DFT results

Ag3MnAs2O8 (C2/c) by PBE+U -> unit-cell edge length a 9.664 Å, b-axis lattice constant 5.122 Å, unit-cell edge length c 15.50 Å, β (conventional cell) 97.30 deg
germanium monoselenide, sheet, -1.5% in-plane biaxial strain by AM05 (remark: without LO-TO splitting) -> highest-frequency Γ mode without LO–TO splitting 234 cm⁻¹
Si5Ge3Sn2 (R3m), +2.4% uniaxial strain along [0001] by DFT (PBEsol) -> density of states N(E) averaged over approximately EF ± 0.2 eV 0.076 states/eV per atom, E_strain 5.480 meV/atom, applied uniaxial stress (σ > 0 for tension) 3.146 GPa
CaMg2Bi2 (P-3m1), (0001) biaxial strain, ε = -0.5% by PET-OMAD-S (machine-learned potential) -> lowest optical phonon frequency at Γ (imaginary shown as negative) 58.87 cm⁻¹
Ba2NiSn2O7 (P1) by PBE+U -> E_f -2.25 eV atom⁻¹
InAu7O4 (C2/m) by MACE-MPA-0 (machine-learned potential) (remark: doubtful: it relaxed to a cell whose proportions differ from the given one's by over 8%; without LO-TO splitting) -> highest-frequency Γ mode without LO–TO splitting 499 cm⁻¹
B2NP (R3m) by DFT (PBE) -> atomic volume 8.9 Å^3/atom
rutile iridium dioxide by rSCAN (remark: doubtful: it includes the strain energy of another functional's geometry) -> energy difference ΔE with respect to the Pa-3 phase -79.99 meV/atom
ordered Ta0.5Nb0.5N (P-6m2) by DFT (r2SCAN) (remark: doubtful: it includes the strain energy of another functional's geometry) -> E_f -1.37 eV atom⁻¹
ordered W0.75Mo0.25O3 (P4/mmm) by HSE06@PBE -> calculated Eg 1.82 eV
SnGe3SSe3 (Pmm2), +1.5% uniaxial strain along [001] by PET-OMat-S (machine-learned potential) -> atomic volume 24.4 Å^3/atom
Mn3Co4 (R-3m) by MEAM (force field) (remark: without LO-TO splitting) -> highest-frequency Γ mode without LO–TO splitting 255 cm⁻¹
Sr2FeSnO6 (P4/mmm) by DFT (PBEsol) -> total magnetic moment per atom 0.34 Bohr magnetons per atom
ordered GaTe0.25Se0.5S0.25 (P3m1), ordering with P3m1 symmetry, 25% of pairs unlike by PBE+D3(BJ) -> atomic volume 24.9 Å^3/atom
RbWO3 (Pm-3m) by DFT (PBEsol) -> calculated Eg 0.00 eV
GeSSe, sheet by DFT (PBEsol) -> ⟨dNN⟩ 2.464 Å, vertical distance between the top and bottom atoms 2.892 Å, unit-cell edge length a 3.486 Å, mean distance d_avg of the 6 nearest atoms from the Ge site 2.479 Å
ordered Hf0.5Zr0.5SnO4 (P-4m2) by DFT (PBEsol) -> single-crystal elastic constant C33 222.1 GPa, single-crystal elastic constant C44 23.99 GPa, VRH Poisson's ratio 0.387, speed of sound (longitudinal, polycrystalline) 6.055 km s⁻¹, S-wave velocity of the polycrystalline material 2.598 km s⁻¹, Debye temperature (elastic) 362.8 K
CoNiGeSi (P21), +3.6% [010] uniaxial strain by DFT (PBE) -> unit-cell edge length a 4.519 Å, b-axis lattice constant 4.750 Å, unit-cell edge length c 4.521 Å, mass per unit volume 7.473 g cm⁻³, ⟨dNN⟩ 2.352 Å, min. Co–1NN distance 2.319 Å
B2 TiRu, at a pressure of 4 GPa by DFT (r2SCAN) -> density of states N(E) averaged over approximately EF ± 0.2 eV 0.233 states/eV per atom, Fermi velocity averaged over the Fermi surface 7.120 10⁵ m/s
Cu2ZnSnO4 (P4mm), at a pressure of 1.5 GPa by DFT (r2SCAN) -> calculated Eg 0.00 eV
ordered AlP0.5As0.5 (P3m1), -0.8% [0001] uniaxial strain by DFT (PBEsol) -> atomic volume 21.5 Å^3/atom
NbMoSe4, sheet, +1.6% in-plane biaxial strain by DFT (PBEsol) -> electron work function 5.56 eV
CoNi3Si8 (Cmmm) by MACE-MPA-0 (machine-learned potential) -> atomic volume 13.3 Å^3/atom
AlCu (Pmmn), (010) biaxial strain, ε = +2.4% by DFT (r2SCAN) (remark: doubtful) -> E_strain 7.789 meV/atom
Pb4C3Ge (Amm2) by MACE-MPA-0 (machine-learned potential) -> lowest optical phonon frequency at Γ (imaginary shown as negative) 48.50 cm⁻¹
tetragonal TaRu by PET-OMAD-S (machine-learned potential) -> atomic volume 15.5 Å^3/atom; vs observed: volume = 15.96 Å³/atom (diffraction)
ordered Sn0.5Si0.5O2 (P-6m2) by hybrid DFT (HSE06) -> calculated Eg 4.42 eV
Ge2CO2 (I-4m2), (001) biaxial strain, ε = -1.6% by PBE+D3(BJ) -> lowest optical phonon frequency at Γ (imaginary shown as negative) 161.9 cm⁻¹, ε∞ (isotropic average) 4.832
fluorite titania (Fm-3m) by DFT-LDA -> atomic volume 8.9 Å^3/atom; vs observed: TiO2 (P42/mnm): volume = 10.41 Å³/atom (diffraction)
CdBe4S3Se2 (R3m) by r2SCAN+D4 -> atomic volume 17.4 Å^3/atom
ScInBi2O6 (R3) by DFT (PBE) -> mass per unit volume 7.686 g cm⁻³, ⟨dNN⟩ 2.153 Å, unit-cell edge length a 5.841 Å, unit-cell edge length c 14.78 Å, mean distance d_avg of the 6 nearest atoms from the Bi site 2.420 Å
PbCdS2 (R3m) by PET-OMat-S (machine-learned potential) -> E_f -0.50 eV atom⁻¹